Calculated properties

| Formula | Space group | Case | experiment | Functional | Remark | Result |
|---|---|---|---|---|---|---|
| Br1 Cl1 P2 Sr4 | P2/m, No. 10 | - | - | DSH | - | theoretical direct band gap 2.880 eV |
| Au3 In1 | Pmmn, No. 59 | - | a = 4.746, b = 5.864, c = 5.168 Å (X-ray diffraction, on the paper's own axes) | r2SCAN | - | b-axis lattice constant 6.021 Å; ρ<sub>calc</sub> 15.92 g/cm3; mean distance to the closest neighbouring atom 2.912 Å; minimum first-shell distance around Au 2.910 Å; maximum distance from Au to its first-shell neighbors 3.035 Å |
| LuAlO3 | R32 | on the lattice of GaAlO3 | - | optB88-vdW | - | theoretical direct band gap 5.155 eV |
| B1 Se1 | R-3m, No. 166 | lattice fixed to that of BS | - | HSE06+D3(BJ) | doubtful: a control may not isolate what it is meant to, or may not be quite as described | theoretical electronic band gap 2.8 eV |